First-principles data

monoclinic ZrPtS₂Se₂ in Pm / revTPSS (remark: doubtful: it includes the strain energy of another functional's geometry) / energy of mixing from PtSSe and ZrSSe in the P3m1 structure 51.82 meV/atom
cassiterite (tin dioxide), uniaxial strain ∥ [110]: +1.6% / rigid-ion Morse (force field) / volume 12 Å³/atom [experimental value: unstrained SnO2 (P42/mnm): volume = 11.92 Å³/atom (diffraction)]
cubic MgScIrSn in F4̄3m / HSE / calculated smallest direct gap 1.462 eV
orthorhombic Ta₂TiFe₃Co₃Si₃ in Imm2 / r²SCAN / volume 12 Å³/atom
SrPbF6 in R-3, +2.25% shear strain between [1-100] and [11-20] / DD-r²SCANH+SOC / calculated smallest direct gap 10.21 eV
cubic boron nitride in F4̄3m, +3.6% [001] uniaxial strain, lateral dimensions fixed / GGA-PBEsol (remark: without LO-TO splitting) / highest zone-center phonon 1011 cm-1 [experimental value: unstrained BN (zinc blende (cubic), F-43m): highest zone-centre phonon = 1056 cm⁻¹ (Raman scattering)]
orthorhombic IrInS in Pmn2₁ / r²SCAN / volume 18 Å³/atom
AuAlS2 in R-3m / PET-MAD-S 1.6 (machine-learned potential) / lowest optical phonon at the zone centre (negative if imaginary) 86.36 cm⁻¹
tetragonal MgHgSi₂P₄ in I4̄ / r²SCAN / bulk modulus 83 GPa
trigonal AlBP₂ in P3m1 / HSE / calculated smallest direct gap 2.119 eV
CsScS2 in P63/mmc, -4.5% uniaxial strain along [1-100], other dimensions held / MACE-MPA-0+D3(BJ) (machine-learned potential) / lowest optical phonon at the zone centre (negative if imaginary) 54.35 cm⁻¹
Ca4MgSe5 in R-3m / GGA-PBEsol / volume 24 Å³/atom
PdNiF6 in R-3 / HSE (remark: without LO-TO splitting) / highest zone-center phonon 603 cm-1
Na2TiCrS4 in P2/m / MACE-MPA-0 (machine-learned potential) / lowest optical phonon at the zone centre (negative if imaginary) 82.29 cm⁻¹
orthorhombic Nb₁₁Fe in Immm / r²SCAN / volume 17 Å³/atom
BaLaZn2Si2 in P-3m1, +1% biaxial strain in the (0001) plane / r²SCAN / volume 25 Å³/atom
rhombohedral Ga₂SnSiSe₂ in R3m / r²SCAN+rVV10 / lowest optical phonon at the zone centre (negative if imaginary) 45.42 cm⁻¹
rhombohedral ZnB₂GeO₆ in R3̄ / SevenNet-0 (machine-learned potential) (remark: without LO-TO splitting) / highest zone-center phonon 1196 cm-1
tetragonal NbMoN in P4/nmm / HSE12+SOC / calculated band gap 0.0 eV
IrAgCuAl in F-43m, on the lattice of IrPdCuAl / HISS (remark: without LO-TO splitting) / highest zone-center phonon 312 cm-1
rhombohedral Zn₅S₂SeTe₂ in R3m / LDA (remark: doubtful: the gap is so narrow that the bands may be inverted) / hole mass (harmonic mean over directions) 0.220 m_e
tetragonal Cs₂RbTlCl₄ in I4/mmm, uniaxial strain ∥ [001]: -1% / GGA-PBEsol / lowest optical phonon at the zone centre (negative if imaginary) -54.63 cm⁻¹
Ba2Ag6SnPb in Amm2 / SevenNet-0 (machine-learned potential) / bulk modulus 41 GPa
Sc2PdAu in P4/mmm / r²SCAN / resistivity from phonons at 300 K (in the basal plane) 23.86 μΩ cm / resistivity from phonons at 300 K (along c) 23.19 μΩ cm / electron-phonon coupling constant λ 0.636 / electrons' mean free path at 300 K 3.834 nm